crystal, space group, case, theory, remark, computed minimum direct band gap [eV], observed
lead scandium tantalum oxide, #38, -, HSEsol, -, 3.812, -
MgCd2Te3, P3m1, -, PBE, -, 1.148, -
2H-gallium(III) phosphide, -, -, HSE06@PBE, -, 2.159, "GaP (P63mc): band gap 2.19 eV (nanostructure, film, 10 K, photoluminescence excitation)"
WMoS4, -, "sheet, +1% biaxial strain in its plane", HSE06@PBE, -, 2.168, -
ordered AlP0.25As0.75, #8, -, GW (G₀W₀@PBE), -, 2.559, -
aluminum telluride (Al7Te10), #155, (10-10) in-plane biaxial strain of +1%, HSE06@PBE, -, 2.209, -
Ge2SiN4, #11, -, PBE0@PBE, -, 4.927, -
B1 lithium hydride, -, +1.5% [110] uniaxial strain, GW (G₀W₀@PBE), -, 4.820, -
Cu2ZnSnS4, I-4, +2% biaxial strain in the (001) plane, AM05, -, 0.279, -
Al2S2Se, #164, -, LDA, -, 0.276, -
hexagonal zinc telluride, #186, -, HSE06@PBE, -, 2.243, "ZnTe (P63mc): band gap 2.3 eV (nanostructure, micro-photoluminescence of single nanowires at room temperature)"
SrY2SnO6, R32, -, HSE06@PBE, -, 2.954, -
2H-WSe2, P63/mmc, -1.5% uniaxial strain along [0001], GW (G₀W₀@PBE), -, 1.944, "unstrained WSe2 (2H, P63/mmc): smallest direct gap 1.73 eV"
PbSi2C3, #156, under an applied pressure of 6 GPa, GW (G₀W₀@PBE), -, 2.176, -
hexagonal GST-225, #164, under an applied pressure of 3 GPa, PBE0, "doubtful: the run may have ended in a false, metastable or unconverged electronic or spin state", 0.518, "Ge2Sb2Te5 (hexagonal, P-3m1) at ambient pressure: optical gap 0.5 eV"
ordered PbZr0.5Ti0.5O3, #107, +2.4% [001] uniaxial strain, PBE, -, 2.790, -
W3MoTe8, Pmm2, -1.5% biaxial strain in the (010) plane, PBE, -, 0.725, -
cubic perovskite strontium titanium oxide, -, +2% [001] uniaxial strain, GW (G₀W₀@PBE), -, 3.536, "unstrained SrTiO3 (perovskite, Pm-3m): smallest direct gap 3.75 eV (ellipsometry)"
tin silicide (SnSi5), #11, (001) in-plane biaxial strain of +2%, HSE03, -, 0.757, -
lead cadmium sulfide (Pb3CdS4), #47, (001) in-plane biaxial strain of -1%, revPBE, -, 0.479, -
PbZn3Se2Te2, #8, "biaxially strained by +2.4% in the (010) plane, cell otherwise fixed", LAK, -, 1.757, -
ordered WS0.75Se1.25, #156, (0001) in-plane biaxial strain of +1%, GFN1-xTB (tight binding), -, 1.425, -
1T-hafnium(IV) selenide, -, (0001) in-plane biaxial strain of -0.5%, GW (G₀W₀@PBE), -, 2.000, "unstrained HfSe2 (1T, P-3m1): smallest direct gap 2.02 eV (reflectivity)"
La2SSe2, P-6m2, -1% biaxial strain in the (10-10) plane, HSE06@PBE, -, 2.615, -
scandium orthotantalate, #65, -, HSE06, -, 4.131, -
ordered Ga0.5In1.5O3, #146, -, RPBE, -, 1.344, -
InAl2Sb2As, #156, -, GW (G₀W₀@PBEsol), -, 0.774, -
Ga4Al2SbAs5, #156, -, PBE0, -, 1.234, -
gallium aluminum nitride (Ga2AlN3), #156, -, PBE0@PBE, -, 4.294, "Ga2AlN3 (alloy, P63mc): band gap 4.09 eV (film, photoluminescence peak)"
cadmium aluminum gallium sulfide (CdAlGaS4), #3, -, HSE06@PBE, -, 3.414, -
ordered AlAs0.5Sb0.5, #160, (0001) in-plane biaxial strain of -1.5%, mBJ, -, 1.092, -
BaSr2Ti3O9, P-3m1, +0.75% biaxial strain in the (0001) plane, HSE06, -, 3.413, -